DFT results

Ni$_4$YGe [#65] by RPA@r2SCAN → heat of formation -0.48 eV per atom
ZnHg$_2$CdTe$_4$ [#115], -2% biaxial strain in the (110) plane by PET-OMat-S (machine-learned potential) → strain energy 3.832 meV atom⁻¹, mean biaxial stress (tension positive) -0.874 GPa
AlGaZn$_3$Se$_6$ [#160] by PBEsol → polycrystalline shear modulus in the Voigt-Reuss-Hill approximation 22.55 GPa, Young's modulus E in the Hill approximation 59.81 GPa, C$_{11}$ 92.88 GPa, C$_{12}$ 47.43 GPa, C$_{13}$ 34.16 GPa, C$_{33}$ 99.57 GPa
AlIn$_2$BAs$_4$ [#38] by r2SCAN → heat of formation -0.17 eV per atom
Mn$_2$CaP$_2$ [#164], -1.5% uniaxial strain along [0001] by HSE06 (remark: doubtful) → volume per atom 20.9 A^3/atom
ZrAg$_2$KCsS$_4$ [#3], +2.4% biaxial strain in the (010) plane, other dimensions held by DD-RSH-CAM → computed energy band gap 3.76 eV
Nb$_2$WMoS$_4$Se$_4$ [#25] by r2SCAN+D3(BJ) → mean W–neighbor distance (6 nearest neighbors) 2.528 angstrom
ordered Mg$_{0.5}$Zn$_{0.5}$O [#166], -0.8% uniaxial strain along [0001] by MVS → computed energy band gap 3.27 eV [experiment: Mg0.5Zn0.5O (alloy): band gap = 4.5 eV (film, metastable solid solution)]
β-cristobalite silica [#122] by PBEsol → heat of formation -2.89 eV per atom [experiment: SiO2 (alpha, P3121): formation enthalpy = -910.94 kJ/mol (298 K)]
rock-salt indium phosphide by HSE06 (remark: without LO-TO splitting) → maximum zone-center phonon frequency (no LO-TO splitting) 151 cm⁻¹ [experiment: InP (zinc blende, F-43m): highest zone-centre phonon = 305 cm⁻¹ (single crystal, 300 K, Raman scattering)]
rock-salt hafnium nitride [#225], +1.8% shear strain between [001] and [110] by HSE06 (remark: without LO-TO splitting) → maximum zone-center phonon frequency (no LO-TO splitting) 510 cm⁻¹
Si$_2$AsN$_3$ [#4] by rev-vdW-DF2 (remark: doubtful) → effective mass of electrons 0.74 m_e
La2Ir3Ga [R-3m] by PBEsol → heat of formation -0.72 eV per atom
Al$_3$Ru$_4$Ti [#139] by r2SCAN → minimum optical phonon frequency ω$_{min}$ at the Γ point (imaginary modes negative) 157.8 cm⁻¹
TiMo2Si2C5 [R3m] by AM05 (remark: doubtful: it includes the strain energy of another functional's geometry) → heat of formation 0.13 eV per atom
CdFe$_2$Y$_3$ [#123] by TASK → near-Fermi-level density of states (DOS, window half-width ≈ 0.2 eV) 1.220 states/eV per atom, degree of spin polarisation around E$_F$ -54.77 %, largest local spin magnetic moment μ$_{spin}$ 2.729 μ_B